| compound | symmetry | case | experiment | theory | volume [A^3/atom] |
|---|---|---|---|---|---|
| ordered Sn0.4Si0.6C | Cm | -2.4% uniaxial strain along [010] | - | MACE-MPA-0 (machine-learned potential) | 12 |
| CdCl2-type nickel chloride | - | - | volume 20.31 Å³/atom (diffraction) | vdW-DF-cx | 19 |
| Al1 O5 Sc1 Zr1 | Amm2 | at 6 GPa | - | r2SCAN | 12 |
| cadmium tin arsenide | R-3m | - | - | r2SCAN | 23 |
| Ge2Si | P3m1 | - | - | PET-OMAD-S (machine-learned potential) | 22 |
| zinc tetraphosphide | P41212 | - | - | PET-OMat-S (machine-learned potential) | 19 |
| CoNi2B3 | C2/m | at 6 GPa | - | PBEsol | 8 |
| Al2 N1 P1 | P3m1 | -1% biaxial strain in the (0001) plane | - | PBEsol | 15 |
| Ag3 Cu2 Ni1 Sn2 | R3m | at 8 GPa | - | PBEsol | 15 |
| famatinite Cu3SbS4 | - | +0.75% biaxial strain in the (001) plane | unstrained Cu3SbS4 (I-42m): volume 19.55 Å³/atom (diffraction) | LDA | 19 |
| marcasite-type ruthenium diantimonide | - | +1% biaxial strain in the (001) plane | unstrained RuSb2 (Pnnm): volume 21.05 Å³/atom (diffraction) | TPSS | 22 |
| N3 Ti1 Zr2 | P-3m1 | - | - | optB88-vdW | 11 |